[PET-OMat-S (machine-learned potential)] Al3GaP4 [I422], at 3 GPa: volume = 15.9 Å³/atom
[MACE-MPA-0 (machine-learned potential)] CoNaCl3 [#63]: volume = 20.7 Å³/atom
[PET-OMAD-S (machine-learned potential)] ζ-Zn13Fe, -0.8% biaxial strain in the (001) plane: volume = 13.6 Å³/atom; vs measured: unstrained Zn13Fe (C2/m): volume 14.66 Å³/atom (293 K, diffraction)
[DFT (r2SCAN)] GeSiC2 [P3m1], +3.6% biaxial strain in the (11-20) plane: volume = 11.8 Å³/atom
[PET-MAD-S 1.6 (machine-learned potential)] SnHfZnMgO6 [#146], +2.4% uniaxial strain along [0001]: volume = 11.5 Å³/atom
[DFT (LDA)] GaBiSe2Te [#156]: volume = 25.6 Å³/atom
[SevenNet-0 (machine-learned potential)] NbCrS2O10 [#75], +2% uniaxial strain along [100] (remark: doubtful: the cells may differ in a second way, such as a distortion that only some of them made, so their differences needn't come from the stated change): volume = 12.3 Å³/atom
[DFT (PBE)] Y2O3 [#167], -0.8% biaxial strain in the (11-20) plane: volume = 14.6 Å³/atom; vs measured: unstrained Y2O3 (Ia-3): volume 14.87 Å³/atom (diffraction)
[DFT (r2SCAN)] Nb4CN3 [#156], -1.5% biaxial strain in the (0001) plane: volume = 13.4 Å³/atom
[DFT (PBEsol)] GeSi4 [R3m], +1% uniaxial strain along [0001]: volume = 20.7 Å³/atom
[DFT (r2SCAN)] corundum-type Mg4Ta2O9 [P-3c1], -1.2% biaxial strain in the (11-20) plane: volume = 10.6 Å³/atom; vs measured: unstrained Mg4Ta2O9 (P-3c1): volume 10.82 Å³/atom (diffraction)
[rigid-ion Morse (force field)] SrCaTi2O6 [I-42m], -1.2% biaxial strain in the (001) plane: volume = 11.6 Å³/atom
[GFN1-xTB (tight binding)] B4N3P [#38]: volume = 10.1 Å³/atom
[DFT (LDA)] SnGe3 [#63]: volume = 25.4 Å³/atom
[DFT (PBEsol)] PbRbI2Br [#123], at 3 GPa: volume = 40.5 Å³/atom
[DFT (PBEsol)] AlGaAg2S4 [#39]: volume = 21.0 Å³/atom